ZnSc3N in Pm-3m, cubic by r2SCAN meta-GGA → min. optical phonon freq. at Γ (imag. as negative) 139.1 cm^-1
Al8P7As in F-43m, cubic by HISS → calculated band gap 2.44 eV
CsSbCl6 in R-3, rhombohedral, (0001) plane strained biaxially by +1.2% by HSE06 hybrid DFT → calculated band gap 3.32 eV
Al7P4Sb3 in R3 by DFT (PBEsol) → average electron effective mass 0.31 mₑ
NiHfZrSi3 in Amm2, orthorhombic by r2SCAN meta-GGA → volume per atom 16.2 Å³/atom
Sn5Ge2Si3 in Imm2, orthorhombic, (100) plane strained biaxially by -2.4%, remaining dimensions unchanged by DFT-LDA → near-Fermi-level density of states (DOS, window half-width ≈ 0.2 eV) 0.123 states/eV per atom, energy relative to the unstrained structure 13.77 meV/atom, average of the two in-plane principal stresses (tension taken as positive) -3.543 GPa
Pd6Au2Mg3Cd in I4mm by r2SCAN meta-GGA → min. optical phonon freq. at Γ (imag. as negative) 26.31 cm^-1
Ga2AlPd4Sc in P4/mmm, tetragonal by OFR2 → volume per atom 14.9 Å³/atom
Al5Mn in P-62m, hexagonal by PBEsol+DMFT → long-time d-shell moment in the paramagnet (maximum over sites) 0.352 μ_B, highest instantaneous on-site magnetic moment of the d electrons 2.011 μ_B, quasiparticle mass enhancement 1.353
Ti4GeC2P in P-6m2, hexagonal by DFT (PBEsol) → bulk elastic modulus 180 GPa
Ba4ZnAu in P4/mmm by r²SCAN+D4+SOC → near-Fermi-level density of states (DOS, window half-width ≈ 0.4 eV) 1.193 states/eV per atom
Al2Co in Fm-3m, cubic by r2SCAN meta-GGA → volume per atom 14.7 Å³/atom
Co4Mn3Ge in I4/mmm, tetragonal, (100) plane strained biaxially by -0.8% by DFT (PBEsol) (remark: without LO-TO splitting) → highest phonon wavenumber at q = 0 (without LO–TO splitting) 313 cm^-1
SrGa4O7 in C2/c, +0.8% uniaxial strain along [001] by r2SCAN meta-GGA (remark: without LO-TO splitting) → highest phonon wavenumber at q = 0 (without LO–TO splitting) 828 cm^-1
Pt3Fe2Mn in P2/m, monoclinic, using the MnFe2Ni3 cell parameters by DFT (PBEsol) (remark: doubtful; without LO-TO splitting) → highest phonon wavenumber at q = 0 (without LO–TO splitting) 379 cm^-1
TiNb2Mo3 in Cmmm by DFT (PBEsol) (remark: without LO-TO splitting) → highest phonon wavenumber at q = 0 (without LO–TO splitting) 270 cm^-1
BiHgNa2 in Cmcm, orthorhombic by SevenNet-0 (machine-learned potential) (remark: doubtful: it relaxed to a cell whose proportions differ from the given one's by over 8%) → bulk elastic modulus 16 GPa
TiHfGe2O8 in Cm, monoclinic by HSE03 → calculated band gap 4.33 eV
VSe in P63/mmc, hexagonal, (0001) plane strained biaxially by -2.4% by r2SCAN meta-GGA (remark: not the ground state) → volume per atom 18.7 Å³/atom; vs experiment: unstrained VSe (P63/mmc): volume 16.59 Å³/atom (diffraction)
CdSiN2 in I-42d, at 5 GPa by HSE06 hybrid DFT → calculated direct band gap 3.740 eV
skippenite (Bi2Se2Te), (0001) plane strained biaxially by -0.75% by rVV10 → volume per atom 31.7 Å³/atom; vs experiment: unstrained Bi2Se2Te (R-3m): volume 29.43 Å³/atom (diffraction)
BiTeF in R-3m, rhombohedral by PET-MAD-S 1.6 (machine-learned potential) → E_f -1.21 eV atom⁻¹
SnIn2CdO6 in R3, rhombohedral, under uniaxial strain of +1.5% in the [1-100] direction by DFT (PBEsol) (remark: doubtful) → low-frequency dielectric constant 13.5
AlGaIn2P3Sb in Cm, monoclinic by r²SCAN+D3(BJ) → average electron effective mass 0.13 mₑ